- LaRe3B2 [P6/mmm, hexagonal]: PBE net spin moment 0.0 μB per atom
- PrCoSi [P4/nmm, tetragonal]: r2SCAN (remark: 4f moments left out) net spin moment 0.0 μB per atom
- YRhO3 [R-3c, rhombohedral]: r2SCAN net spin moment 0.0 μB per atom
- BaLu2O4 [Fd-3m, cubic]: r2SCAN net spin moment 0.0 μB per atom
- Na2PtH6 [Fm-3m]: r2SCAN net spin moment 0.0 μB per atom
- MoFeP [Pnma]: r2SCAN (remark: the magnetic order is undecided) net spin moment 0.0 μB per atom
- lutetium oxide chloride [P4/nmm, tetragonal]: r2SCAN+D4 net spin moment 0.0 μB per atom
- MoNi4 [I4/m]: r2SCAN net spin moment 0.0 μB per atom
- PrNi2Si2 [I4/mmm, tetragonal]: r2SCAN (remark: 4f moments left out) net spin moment 0.0 μB per atom
- RbAcTiO4 [P212121]: r2SCAN net spin moment 0.0 μB per atom
- B1 potassium fluoride: r2SCAN+rVV10 net spin moment 0.0 μB per atom
- K2NiF6 [Fm-3m]: r2SCANh net spin moment 0.0 μB per atom
- DyNiSi [Pnma, orthorhombic]: r2SCAN (remark: 4f moments left out) net spin moment 0.0 μB per atom; vs experiment: saturation moment per atom = 3.033 μB (polycrystal, in a saturating field, 2 K, SQUID magnetization to 50 kOe)
- Dy3Ni2IrZn3 [P-62m, hexagonal]: r2SCAN (remark: 4f moments left out) net spin moment 0.0 μB per atom
- Ba2Ca2GeSbF [I4mm, tetragonal]: r2SCAN net spin moment 0.0 μB per atom
- CsPt2AuS4 [Cmmm, orthorhombic]: r2SCAN+rVV10 net spin moment 0.0 μB per atom
- NaSrPO4 [P3m1]: r2SCAN net spin moment 0.0 μB per atom
- Sc2O2IBr [C2/m, monoclinic]: HSE06+D3 net spin moment 0.0 μB per atom
- Ca6SnSbO2 [Fm-3m]: r2SCAN net spin moment 0.0 μB per atom
- RbAu(IO3)4 [C2, monoclinic]: r2SCAN net spin moment 0.0 μB per atom
- ordered Cd0.75Zn0.25Te [P-43m, cubic]: r2SCAN+rVV10 net spin moment 0.0 μB per atom
- RhPdIn2 [Fm-3m]: r2SCAN net spin moment 0.0 μB per atom
- calcium magnesium dioxide [R-3m, rhombohedral]: r2SCAN net spin moment 0.0 μB per atom
- LuRuGa3 [Pm-3m, cubic]: r2SCAN net spin moment 0.0 μB per atom
- Zn2GeO4 [I-42d]: PBEsol net spin moment 0.0 μB per atom
- HgAs2O6 [P-31m, trigonal]: r2SCAN+rVV10 net spin moment 0.0 μB per atom
- CuAl3P2Se2 [P-4m2, tetragonal]: r2SCAN+rVV10 net spin moment 0.0 μB per atom
- BaPb2Tm6S12 [P-6, hexagonal]: r2SCAN (remark: 4f moments left out) net spin moment 0.0 μB per atom
- IrAuBe2 [Fm-3m, cubic]: PBE net spin moment 0.0 μB per atom
- RbKGe2O3 [R-3m, rhombohedral]: r2SCAN net spin moment 0.0 μB per atom
- Tl5Se2Br [I4/mcm, tetragonal]: HSE06+D3 net spin moment 0.0 μB per atom
- CsScO2 [P2_1/m, monoclinic]: r2SCAN net spin moment 0.0 μB per atom